Simulation summary

compound  symmetry  case  method  remark  average volume per atom [Å^3/atom]  lab value
hexagonal Ni2In  P63/mmc  at 12 GPa  DFT (PBE)  -  13  Ni2In (P63/mmc) at ambient pressure: volume = 12.97 Å³/atom (diffraction)
MoFeCo2P2  P-62m  +3% [0001] uniaxial strain  DFT (PBE)  -  12  -
CdAs  P6_3/mmc  -  PET-MAD-S 1.6 (machine-learned potential)  doubtful: it relaxed to a cell whose proportions differ from the given one's by over 8%  22  -
Si2GeO6  C222  -1% equibiaxial strain in (100)  SevenNet-0 (machine-learned potential)  -  15  -
NiCu7  C2/m  +2.4% equibiaxial strain in (001)  EAM (force field)  -  12  -
galena (PbS)  Fm-3m  -  DFT (PBEsol)  -  26  volume = 25.91 Å³/atom (150 K, diffraction)
SnGeSi2O8  Imm2  -2% equibiaxial strain in (001)  rigid-ion Morse (force field)  -  9  -
Ba2SnTiO6  Amm2  -  DFT (PBE)  -  14  -